When Hf2BBi (space group P-6m2) is calculated with r²SCAN+rVV10, the energy of formation is -0.20 eV per atom.
We ran r²SCAN+rVV10 on TlCu2Se2 (thallium copper selenide) (space group I4/mmm, No. 139) and found that its energy of formation is -0.31 eV per atom. In the lab, TlCu2Se2 (I4/mmm) shows a formation enthalpy of -118.6 kJ/mol (298 K, EMF of cells with a Cu+ solid electrolyte).
We ran r2SCAN meta-GGA on Rh3InPbSe2 (rhodium indium lead selenide) (space group R-3m, No. 166) and found that its energy of formation is -0.45 eV per atom.
We ran optB86b-vdW on BaCO3 (barium carbonate) (space group R3m, No. 160) and found that its energy of formation is -2.40 eV per atom. Experimentally, BaCO3 (Pnma) has a formation enthalpy of -1216 kJ/mol (298 K).
We ran HSE06+D3 on NaZn4AsTe3 (space group P63mc) and found that its energy of formation is -0.50 eV per atom.
When Ba3Ga3Si2AsO14 (space group P321) is calculated with DFT (PBEsol), the energy of formation is -2.49 eV per atom.
We ran r²SCAN+rVV10 on LuTaC2 (lutetium tantalum carbide) (space group R-3m, No. 166) and found that its energy of formation is -0.79 eV per atom.
When Ba3N4 (barium nitride) (space group C2, No. 5) is calculated with r2SCAN meta-GGA, the energy of formation is -0.60 eV per atom.
When monoclinic zinc tungstate is calculated with HSE06 hybrid DFT, the energy of formation is -1.96 eV per atom. In experiments on it, the formation enthalpy is -1231 kJ/mol (298 K, Kubaschewski's thermochemical tables).
We ran r2SCAN meta-GGA on TlScO2 (thallium scandium oxide) (space group R-3m, No. 166) and found that its energy of formation is -2.55 eV per atom.
When Ti2TcRu intermetallic (space group P4/mmm, No. 123) is calculated with r2SCAN meta-GGA, the energy of formation is -0.69 eV per atom.
When TiNbS4 (titanium niobium sulfide) (space group P2/m, No. 10) is calculated with r2SCAN meta-GGA, the energy of formation is -1.33 eV per atom.
When LiIn2 intermetallic (space group F-43m, No. 216) is calculated with r2SCAN meta-GGA, the energy of formation is -0.22 eV per atom.
We ran r2SCAN meta-GGA on RbZnP (rubidium zinc phosphide) (space group P63/mmc, No. 194) and found that its energy of formation is -0.55 eV per atom.
When Sr2PdC3 (space group P3m1) is calculated with r2SCAN meta-GGA, the energy of formation is -0.24 eV per atom.
When SnTaS2 (tin tantalum sulfide) (space group P-6m2, No. 187) is calculated with r²SCAN+rVV10, the energy of formation is -0.97 eV per atom.
When SrGa2Al6 intermetallic (space group P4/mmm, No. 123) is calculated with r²SCAN+rVV10, the energy of formation is -0.17 eV per atom.
When Y4Ru3Cl2 (yttrium ruthenium chloride) (space group I4/mmm, No. 139) is calculated with r²SCAN+rVV10, the energy of formation is -0.95 eV per atom.
When Sr2Zn2SbAs3 (space group Imm2) is calculated with r²SCAN+rVV10, the energy of formation is -0.82 eV per atom.
We ran r2SCAN meta-GGA on ScCl2F (space group Immm, No. 71) and found that its energy of formation is -3.04 eV per atom.
We ran r²SCAN+rVV10 on ordered NaI0.5Br0.5 (space group R-3m, No. 166) and found that its energy of formation is -1.62 eV per atom.
When K2PdIF3 (space group Amm2) is calculated with r2SCAN meta-GGA, the energy of formation is -2.04 eV per atom.
When LaAlSn intermetallic (space group Cmcm, No. 63) is calculated with r2SCAN meta-GGA, the energy of formation is -0.61 eV per atom.
When ScCuH2 (space group P4/mmm) is calculated with r2SCAN meta-GGA, the energy of formation is -0.31 eV per atom.
When La2Pt2In intermetallic (space group P4/mbm, No. 127) is calculated with r2SCAN meta-GGA, the energy of formation is -1.16 eV per atom.
We ran r2SCAN meta-GGA on Nd2MgTi4O12 (space group Pm) and found that its energy of formation is -3.40 eV per atom.
We ran r2SCAN meta-GGA on ScTh2SiN5 (space group Imma) and found that its energy of formation is -1.68 eV per atom.
We ran r²SCAN+rVV10 on LiIn2PS2 (space group I-4m2) and found that its energy of formation is -0.85 eV per atom.
When matlockite (PbClF) (space group P4/nmm) is calculated with DFT (PBEsol), the energy of formation is -1.81 eV per atom. Experiment gives it a formation enthalpy of -534 kJ/mol (tetragonal).
When hexagonal lanthanum(III) chloride is calculated with HSE06 hybrid DFT, the energy of formation is -2.64 eV per atom. Experiment gives it a formation enthalpy of -1071 kJ/mol (hexagonal).
When Sc6Rh4Sn intermetallic (space group P-6m2, No. 187) is calculated with r2SCAN meta-GGA, the energy of formation is -0.65 eV per atom.
When AgMo3Se3 (silver molybdenum selenide) (space group Imma, No. 74) is calculated with r²SCAN+rVV10, the energy of formation is -0.41 eV per atom.